Simulation summary

## titanium(IV) oxide-II, -1.2% uniaxial strain along [010]
SevenNet-0 (machine-learned potential) results
volume: 10.5 Å³/atom
lab value: unstrained TiO2 (P42/mnm): volume 10.39 Å³/atom (diffraction)

## Ti2O (dititanium monoxide) (#58)
r2SCAN results
volume: 12.0 Å³/atom

## ordered AlP0.4As0.6 (#8), at 6 GPa
r2SCAN+rVV10 results
volume: 20.4 Å³/atom

## pyrochlore cadmium pyrotantalate
optPBE-vdW results
volume: 13.3 Å³/atom
lab value: volume 12.71 Å³/atom (diffraction)

## ordered V2Te0.25Se0.75 (#107)
rVV10 results
volume: 17.2 Å³/atom

## SrAlGaPo4 (#23)
r2SCAN results
volume: 36.3 Å³/atom

## wurtzite AlN (P63mc), +0.5% uniaxial strain along [0001]
revTPSS results
volume: 10.5 Å³/atom
lab value: unstrained AlN (P63mc): volume 10.43 Å³/atom (diffraction)

## CSi5 (#156)
PET-OMAD-S (machine-learned potential) results
volume: 16.5 Å³/atom

## AgCd2AlTe4 (#121), at 1.5 GPa
OFR2 results
volume: 31.1 Å³/atom

## MgGa2GeN4 (I-42m)
r2SCAN+rVV10 results
volume: 11.5 Å³/atom

## NbTi2SiC4 (P3m1)
WC results
volume: 12.7 Å³/atom

## CaAgSb (#216)
r2SCAN+D3(BJ) results
volume: 25.6 Å³/atom
lab value: CaAgSb (Pnma): volume 24.75 Å³/atom (diffraction)